Computed values

Compound	Symmetry	System	Functional	Remark	Result	experiment
ilmenite-type manganese metagermanate	-	Au-for-Mn substitution, 1 in 8	HSE06	-	calculated maximum bandgap in the neighbourhood of the Fermi energy 2.018 eV; calculated E_LUMO − E_HOMO 0.885 eV; cell spin magnetic moment 4 μB; largest atomic spin magnetic moment 4.574 μB	-
InAlAsP	Pmm2, no. 25	-	PBEsol	-	calculated maximum bandgap in the neighbourhood of the Fermi energy 1.046 eV; calculated E_LUMO − E_HOMO 1.046 eV	-
La₅YO₉	Cm, no. 8	-	PBE0	-	calculated maximum bandgap in the neighbourhood of the Fermi energy 6.128 eV; calculated E_LUMO − E_HOMO 6.128 eV	-
ordered Sn₀.₂Ge₀.₄Si₀.₄	Cm, no. 8	neutral Si antisite on the Ge site (next to 3 Si and 1 Sn), 30-atom cell	HSE06@PBE	-	calculated maximum bandgap in the neighbourhood of the Fermi energy 0.767 eV; calculated E_LUMO − E_HOMO 0.767 eV	-
SnGeSiN₄	Pm, no. 6	vanadium-for-Sn substitution (site 1 of 2), 1 in 4	HSEsol	doubtful	calculated maximum bandgap in the neighbourhood of the Fermi energy 2.087 eV	-
alpha-cristobalite silica	P4₁2₁2, no. 92	-	B3LYP	-	calculated maximum bandgap in the neighbourhood of the Fermi energy 7.483 eV; calculated E_LUMO − E_HOMO 7.483 eV	SiO2 (phase not stated): band gap = 9.0 eV (300 K)
β-germanium nitride	P6₃/m, no. 176	-	LDA	-	calculated maximum bandgap in the neighbourhood of the Fermi energy 1.949 eV; calculated E_LUMO − E_HOMO 1.949 eV	-
InSe	-	Ga substituting for In in a sheet, 1 in 16	PBE0@PBE	-	calculated maximum bandgap in the neighbourhood of the Fermi energy 3.015 eV; calculated E_LUMO − E_HOMO 3.015 eV	-
PdSeS	P2₁/c, no. 14	Br-for-Se substitution, 1 in 8	PBE	doubtful: it relaxed to a cell whose proportions differ from the given one's by over 8%	calculated maximum bandgap in the neighbourhood of the Fermi energy 0.307 eV; calculated E_LUMO − E_HOMO 0.000 eV	undoped PdSeS (alloy, Pbca): band gap = 0.65 eV
Rb₂Sn₂O₃	R3̄m, no. 166	neutral missing Rb atom (site 2 of 2), 28-atom cell	HSE06	-	calculated maximum bandgap in the neighbourhood of the Fermi energy 1.752 eV; calculated E_LUMO − E_HOMO 0.000 eV; cell spin magnetic moment 1 μB; largest atomic spin magnetic moment 0.063 μB	-
Hf3ZrO8	I-42m	neutral Zr-on-Hf antisite (site 2 of 2), 24-atom cell	HSE06@PBE	-	calculated maximum bandgap in the neighbourhood of the Fermi energy 6.338 eV; calculated E_LUMO − E_HOMO 6.338 eV	-
GeBiSbTe4	C2/m	neutral O interstitial, 42-atom cell	HSE06@PBE	-	calculated maximum bandgap in the neighbourhood of the Fermi energy 0.755 eV; calculated E_LUMO − E_HOMO 0.755 eV	undoped GeBiSbTe4 (trigonal, R-3m): band gap = 0.2 eV